Simulation summary

When Ba3Y4O9 (space group R3) (+2% biaxial strain in the (10-10) plane) is calculated with HSE06, the calculated lowest direct bandgap is 4.852 eV. As measured, unstrained Ba3Y4O9 (R3) has a band gap of 5.59 eV (powder, diffuse reflectance).

When cesium europium telluride (CsEuTe$_{2}$) (space group P6$_{3}$/mmc) ([0001] axis strained uniaxially by +2.4%) is calculated with r²SCAN, the density of electronic states g(E) within roughly 0.2 eV on either side of the Fermi level is 0.859 states/eV per atom, the electron spin polarization in an energy window around E$_{F}$ is 74.79 %, the largest on-site spin moment is 6.286 Bohr magnetons, the E$_{strain}$ is 2.168 meV atom⁻¹ and the σ (uniaxial, tension positive) is 0.647 GPa.

We ran EV93 on ordered Ba$_{1.5}$Sr$_{0.5}$GeO$_{3}$ (space group P$\bar{3}$m1) and found that its directional harmonic mean hole mass ⟨1/m$_{h}$*⟩⁻¹ is 1.145 mₑ.

We ran RPA@r2SCAN on calcium cadmium oxide (Ca$_{3}$CdO$_{4}$) (space group Pmmm) and found that its formation energy per atom is -2.75 eV atom⁻¹.

When TaFeNi$_{2}$ intermetallic (space group P4/mmm) is calculated with LDA (remark: doubtful: it includes the strain energy of another functional's geometry), the formation energy per atom is -0.31 eV atom⁻¹.

We ran HSE06 on MgLiP (space group P4/nmm) and found that its formation energy per atom is -0.77 eV atom⁻¹.

When CoPd$_{4}$Zn intermetallic (space group P4/mmm) is calculated with HSE06, the density of electronic states g(E) within roughly 0.2 eV on either side of the Fermi level is 0.281 states/eV per atom, the electron spin polarization in an energy window around E$_{F}$ is -25.93 % and the largest on-site spin moment is 2.471 Bohr magnetons.

We ran PBEsol on Au6InSn (space group Cmmm) (+2.25% shear strain between [100] and [010]) and found that its density of electronic states g(E) within roughly 0.2 eV on either side of the Fermi level is 0.361 states/eV per atom, its E$_{strain}$ is 0.623 meV atom⁻¹ and its σ$_{shear}$ is 0.502 GPa.